NiMo2(101) in I4/mcm, d_slab = 7.4 Å; LDA; calculated band gap: 0.00 eV
Fe2LaSi, (11-20)-oriented film, ~8 Å thick, indexed on the ordered crystal's axes, outermost Fe replaced by Ni; PBEsol; calculated band gap: 0.00 eV
CeCu2Si2 in I4/mmm; HISS; calculated band gap: 0.00 eV [measured: band gap 0 eV (a metal, no gap)]
ZnTi2O in Cmcm; HSE12s; calculated band gap: 0.00 eV
Zr2Hf3S8Te2 in Cm, two-dimensional crystal, 2 ML; r²SCAN+D3(BJ); calculated band gap: 0.23 eV
ZrY5Sb6(010) in C2/m, d_slab = 12.8 Å; HSE06; calculated band gap: 0.00 eV
InPS2Se2(100) in C2, d_slab = 5.9 Å; HSE06; calculated band gap: 1.90 eV
AlSc3As4S16 in I-4; GW (G₀W₀@PBEsol); calculated band gap: 2.78 eV
GaBNP in C2/m, sheet, 1 layer; HSE06+D3; calculated band gap: 2.25 eV
HgAg2SiOTe3 in Cm; M06-SX; calculated band gap: 1.16 eV
Au4Si(110) in C222_1, d_slab = 14.0 Å; mBEEF; calculated band gap: 0.00 eV
SnAg2Ba2 in C2/c; PBEsol; calculated band gap: 0.00 eV